First-principles data

La2NiCu2 (C2/m)
functional: DFT (r2SCAN)
450 nm reflectance: 53 %
550 nm reflectance: 56 %
633 nm reflectance: 60 %
650 nm reflectance: 60 %

LiVO(AsO4) (Pnma)
functional: r²SCAN+U
valence-band separation Ev1 − Ev2 within the VBM spin channel: 0.00 eV

S (C2)
functional: r²SCAN+rVV10
bandgap pressure coefficient αP: -145 meV/GPa
calculated bandgap volume deformation potential αV: 1.65 eV
calculated logarithmic volume derivative of the minimum direct bandgap: 1.22 eV
bulk modulus (K): 11.4 GPa
lab value: S (orthorhombic, Fddd): pressure slope of the gap = -74 meV/GPa (298 K, indirect gap, up to 25 GPa, optical absorption), bulk modulus = 7.61 GPa

SrHgAs2O7 (P-1)
functional: DFT (r2SCAN)
bulk modulus B: 71 GPa

Li4TcO4 (P-1)
functional: r²SCAN shifted to the HSE06 gap
refractive index for 589 nm light polarised at an angle of 32° to the a-axis: 1.92
refractive index at 23° from [001] at a wavelength of 589 nm: 2.11
refractive index nb at 589 nm: 2.38

La4CoCu (P21/m)
functional: DFT (r2SCAN)
Bader volume averaged over La sites: 29.3 Å^3
Bader volume averaged over Co sites: 25.8 Å^3
Bader volume averaged over Cu sites: 29.1 Å^3

Y4ZnTe (Pnma)
functional: DFT (r2SCAN)
magnetic moment per atom: 0.03 μB per atom

La7Y2 (P-62m)
functional: DFT (r2SCAN)
calculated band gap: 0.00 eV

C10H18CaCl2N2O4 (P21/c)
functional: hybrid DFT (HSE06)
calculated band gap: 6.67 eV

TaMoC (C2/m)
functional: DFT (r2SCAN)
maximum ρλ over the transport axes: 16.0 ×10⁻¹⁶ Ω m²

LiPr2AgO2Se2 (P-4m2)
functional: DFT (r2SCAN)
ab-plane effective electron mass: 0.30 m_e
effective electron mass in the c direction: 0.41 m_e

AuSn2 (Pnnm)
functional: DFT (r2SCAN)
cell volume per atom: 25.3 Å³ per atom
lab value: AuSn2 (Pbca): volume = 23.72 Å³/atom (diffraction)